DFT results

According to HSEsol, the (11-20) surface of SnSi3 [R3m] (10.2 Å film, hydrogen-capped) has a computed minimum direct band gap of 1.537 eV.

At the DFT-r2SCAN level, Si-I(111) surface (9.4 Å film with H-terminated surfaces) shows a computed minimum direct band gap of 2.169 eV. Experimentally, bulk Si (Fd-3m) has a smallest direct gap of 3.4 eV (298 K, at Γ).

At the DFT-r2SCAN level, Hf₂ZrS₃Se₃ [Cm] shows a computed minimum direct band gap of 0.971 eV.

At the DFT-HSE06 level, a sheet of ordered W₀.₅Mo₀.₅Te₂ [Cm] (number of layers: 1) shows a computed minimum direct band gap of 1.655 eV.

At the DFT-HSE06 level, Al₄P₂AsSb(112̄0) surface [R3m] (6.1-Å-thick slab) shows a computed minimum direct band gap of 0.735 eV.

According to LAK, B₂AsSb(112̄0) surface [P3m1] (5.3-Å-thick slab) (remark: doubtful: the gap is so narrow that the bands may be crossed or inverted) has a computed minimum direct band gap of 0.541 eV.

At the RPBE level, LiBC₅(010) surface [Amm2] (11.5-Å-thick slab) shows a computed minimum direct band gap of 1.140 eV.

According to optB86b-vdW, a sheet of MoSeTe [P6₃mc] (number of layers: 1) has a computed minimum direct band gap of 1.394 eV.

At the PBE0@PBE level, rock-salt MgTe shows a computed minimum direct band gap of 3.650 eV. Experiment gives MgTe (F-43m) a band gap of 3.6 eV.

According to HSE06+D3(BJ), Bi₂O₂Se [I4/mmm] has a computed minimum direct band gap of 2.232 eV.

At the DFT-HSE06 level, the (11-20) surface of wurtzite InN [P63mc] (8.8 Å film) shows a computed minimum direct band gap of 1.231 eV. Experimentally, bulk InN (P63mc) has a band gap of 0.7 eV (approximate).

According to rev-vdW-DF2, a sheet of orthorhombic GeS [Pnma] (number of layers: 1) has a computed minimum direct band gap of 1.660 eV. As measured, bulk GeS (Pnma) has a smallest direct gap of 1.6 eV (single crystal, room-temperature absorption).

According to HSE06@PBE, wurtzite AlN(101̄0) surface (5.4-Å-thick slab) has a computed minimum direct band gap of 3.917 eV. As measured, bulk AlN (wurtzite, P63mc) has a band gap of 6.2 eV (300 K, direct).

At the DFT-HSE06 level, a (111) slab of diamond (C) (16.4 Å film with H-terminated surfaces) shows a computed minimum direct band gap of 3.241 eV. Experiment gives bulk C (Fd-3m) a smallest direct gap of 7.3 eV (ultraviolet reflectance with Kramers-Kronig analysis).

At the DFT-HSE06 level, chalcopyrite CuGaSe₂ [I4̄2d] shows a computed minimum direct band gap of 1.117 eV. Measurements on CuGaSe2 (I-42d) find a band gap of 1.6 eV.

At the HSE03 level, a sheet of WS₂ [P6₃/mmc] (number of layers: 1) shows a computed minimum direct band gap of 2.259 eV. In experiments on bulk WS2 (P63/mmc), the smallest direct gap is 1.98 eV (300 K, A exciton transition energy, exciton binding not added).